Simulation summary

HfZrSnTe6 (P312) by optB88-vdW (remark: without LO-TO splitting) -> highest Γ-point phonon frequency 177 1/cm
titanium tantalum aluminum carbide Ti3Ta3Al2C4 (P-3m1) by r2SCAN+SOC -> electronic DOS in a window of about ±0.4 eV centered on the Fermi energy 0.293 states/eV per atom
hafnium tantalum molybdenum carbide Hf2TaMoC4 (I4/mmm) by DFT (r2SCAN) -> E_f -0.74 eV per atom
Ca-Zn-Ga compound Ca2ZnGa (Fm-3m), same cell size and shape as Ca2AuGa by WC -> minimum optical phonon frequency ω_min at the Γ point (imaginary modes negative) 84.55 1/cm
tin platinum oxide SnPtO4 (I4_1md) by DFT (r2SCAN) -> me* 0.46 m₀
hafnium tetrachloride (I-42m), same cell size and shape as TiCl4 by PBEsol0 -> theoretical direct band gap 7.156 eV
BaYTe2F (P4/mmm) by DFT (PBEsol) -> hole conductivity effective mass (directional harmonic mean) 0.346 m₀, G_VRH 26.86 GPa, aggregate Young's modulus Y (VRH) 68.39 GPa, elastic constant C11 108.3 GPa, elastic constant C12 24.62 GPa
cesium yttrium telluride CsYTe2 (P6_3/mmc), same cell size and shape as CsLaTe2 by DD-r2SCANH -> theoretical direct band gap 3.262 eV
zirconium tin selenide ZrSn2Se6 (P-3m1) by r2SCAN+D3(BJ) -> me* 0.44 m₀
Cs2BaCaZnSe4 (Cm) by DFT (PBEsol) -> E_f -1.40 eV per atom
NbSe2Br2 (C2/m) by HSE06+D3 -> atomic volume 26.1 Å3/atom; vs expt.: volume = 25.58 Å³/atom (293 K, diffraction)
Ga2AlB2Sb5 (R3m) by DFT (r2SCAN) -> theoretical density 5.393 g/cm³, nearest-neighbor distance averaged over all atoms 2.446 angstrom, lattice parameter a 4.093 angstrom, unit cell dimension c 50.73 angstrom, average distance from the Sb site to its first coordination shell 2.512 angstrom